MACE-MPA-0 (machine-learned potential) predicts that Ga4N in No. 215 has a volume of 16 Å³ per atom.
PBE gives Sc2InGaO6 in No. 155 (ordered, space group R32, 100% unlike pairs) a volume of 12 Å³ per atom.
MACE-MPA-0 (machine-learned potential) gives CuPt-ordered InGaSb2 a volume of 33 Å³ per atom.
LDA gives AlInGa6P2As6 in Cm a volume of 22 Å³ per atom.
EAM (force field) gives Ta4Co7Cu in No. 12 ((100)-plane biaxial strain: -0.5%) a volume of 13 Å³ per atom.
SevenNet-l3i5 (machine-learned potential) predicts that LiBTe2 in No. 156 has a volume of 23 Å³ per atom.
PBE gives BaZnSe2 in No. 156 a volume of 35 Å³ per atom.
LDA predicts that CrTaS2Se2 in No. 156 has a volume of 18 Å³ per atom.
PBE+D3(BJ) gives Ti2CO2 in No. 119 ((110)-plane biaxial strain: +1.2%) a volume of 13 Å³ per atom.
As measured, unstrained Si (Fd-3m) has a volume of 20.02 Å³/atom (300 K, diffraction). PET-MAD-S 1.6 (machine-learned potential) gives silicon in No. 12 (+3.6% strain applied along the [100] axis) a volume of 21 Å³ per atom.
LDA gives TaWCrC in No. 164 a volume of 13 Å³ per atom.
Experiment gives unstrained SiO2 (P6222) a volume of 13.23 Å³/atom (diffraction). PBE gives β-quartz silica (+1.2% strain applied along the [1-100] axis) a volume of 14 Å³ per atom.
LDA predicts that CdTe2 in Pa-3 has a volume of 29 Å³ per atom.
Experimentally, unstrained TiO2 (P42/mnm) has a volume of 10.41 Å³/atom (diffraction). PET-OMat-S (machine-learned potential) gives titanium dioxide in No. 180 ((10-10)-plane biaxial strain: +2%) a volume of 20 Å³ per atom.
PET-OMat-S (machine-learned potential) gives Ga2NAs in P-4m2 a volume of 17 Å³ per atom.
PBEsol gives Nb4N2O in No. 187 a volume of 12 Å³ per atom.
Experiment gives La2CuO4 (Cmce) a volume of 13.63 Å³/atom (diffraction). PBE predicts that lanthanum cuprate in No. 64 has a volume of 14 Å³ per atom.
RPBE predicts that InAlP2 in No. 187 has a volume of 24 Å³ per atom.
SevenNet-l3i5 (machine-learned potential) predicts that ScGaN2 in No. 156 has a volume of 13 Å³ per atom.
PBE gives AuCuSn8 in No. 21 ((001)-plane biaxial strain: -0.5%) a volume of 25 Å³ per atom.
r2SCAN gives ScIn2YN4 in No. 156 ((11-20)-plane biaxial strain: -1.5%) a volume of 16 Å³ per atom.
MACE-MPA-0 (machine-learned potential) predicts that Co4B3 in No. 15 has a volume of 8 Å³ per atom.
PET-OMat-S (machine-learned potential) gives La2YTaO7 in No. 65 a volume of 15 Å³ per atom.
PBE gives Tm2Ru3Fe12Co2 in No. 166 a volume of 14 Å³ per atom.